Computed values

Crystal	Space group	Case	Method	Remark	Result	experiment
tetragonal HfTi₂Pt₄P₄	I4̄2m	-	PBE0-1/3+SOC	-	volume per atom 18 Å³/atom	-
orthorhombic PdSbAs	Pmn2₁	-	HSE	-	Debye temperature ΘD from the average sound velocity 274.0 K	-
tetragonal La₂Pd₂O₅	P4₂/m	under +3% shear between [001] and [110]	r²SCAN	without LO-TO splitting	highest optical phonon frequency at Γ 564 cm^-1	-
AgCuC2	C2/m	-	GGA-PBEsol	without LO-TO splitting	highest optical phonon frequency at Γ 528 cm^-1	-
cubic Cu₃AsS₄	P4̄3m	+2% [110] uniaxial strain	r²SCAN	doubtful	lowest zone-centre optic mode frequency (negative when imaginary) 77.08 cm^-1	-
BaIn2O4	Fd-3m	-	MACE-MPA-0 (machine-learned potential)	-	volume per atom 17 Å³/atom	BaIn2O4 (P21/c): volume = 14.68 Å³/atom (diffraction)
La3YSc2Se3S3	Cm	on the lattice of La3YLu2Se3S3	r²SCAN	without LO-TO splitting	highest optical phonon frequency at Γ 291 cm^-1	-
monoclinic LaYSeS	Cm	-	r²SCAN	-	volume per atom 25 Å³/atom	-
rhombohedral AuRhS₂	R3̄m	-	r2SCAN-L	-	orientationally averaged effective hole mass (harmonic average) 0.941 m0	-
Ta2CN	P3m1	-1% biaxial strain in the (0001) plane	optPBE-vdW	-	DOS within ~0.2 eV of EF 0.607 states/eV per atom; average band velocity magnitude at EF 3.420 10⁵ m/s; E_strain 2.351 meV atom⁻¹; mean biaxial stress (tension positive) -2.654 GPa	-
rhombohedral ScAuS₂	R3m	-	EV93	-	ε∞ (isotropic average) 10.07; mean long-wavelength refractive index 3.173	-
trigonal Y₂Zn₆Mg	P3̄m1	-	r²SCAN	-	computed band gap 0.0 eV	-
rhombohedral LiCa₃Ru₂Ga₆	R3m	-	HSE	-	computed band gap 0.0 eV	-
Sc4O2SbTe	P-6m2	-	SevenNet-0 (machine-learned potential)	without LO-TO splitting	highest optical phonon frequency at Γ 334 cm^-1	-
cubic SrPdZn₄	F4̄3m	-	GGA-PBEsol	-	computed band gap 0.0 eV	-
tetragonal Au₂CuSiTe₄	I4̄	-	PET-OMat-S (machine-learned potential)	-	second-order elastic constant C44 22.66 GPa; polycrystalline Poisson's ratio ν (Hill average) 0.361; longitudinal sound velocity vl (polycrystalline) 3.248 km/s; transverse elastic wave velocity in the polycrystal 1.513 km/s; Debye temperature ΘD from the average sound velocity 165.4 K	-
SiGe4C	P3m1	+0.75% uniaxial strain along [1-100]	r2SCAN+SOC	-	DOS within ~0.2 eV of EF 0.071 states/eV per atom; E_strain 0.445 meV atom⁻¹; applied uniaxial stress (σ > 0 for tension) 1.051 GPa	-
trigonal In₄P₂AsSb	P3m1	-	PET-OMat-S (machine-learned potential)	-	lowest zone-centre optic mode frequency (negative when imaginary) 26.81 cm^-1	-
SiP	P-3m1	-1% biaxial strain in the (0001) plane	r2SCAN+D3(BJ)	-	unit-cell parameter a 3.485 angstrom; unit cell dimension c 7.675 angstrom; mass density 2.430 g cm⁻³; average distance from each atom to its closest neighbor 2.244 angstrom; minimum first-shell coordination distance d_min of P 2.244 angstrom; distance from P to its farthest first-shell neighbor 2.244 angstrom	unstrained SiP (Cmc21): density = 2.4 g/cm³ (powder)
Hf3Ti3In2	C222	-	HSE	-	computed band gap 0.0 eV	-
SrMgZnGa2	I-4m2	at 3 GPa	r²SCAN	-	lowest zone-centre optic mode frequency (negative when imaginary) 101.3 cm^-1	-
orthorhombic Mo₂InSn₃	Fmm2	-	GGA-PBEsol	-	formation enthalpy 0.0 eV per atom	-
rhombohedral Rb₂AuI	R3̄m	-	GGA-PBEsol	-	computed band gap 3.0 eV	-
rhombohedral MnVF₆	R3̄	-	PET-OMat-S (machine-learned potential)	-	volume per atom 15 Å³/atom	-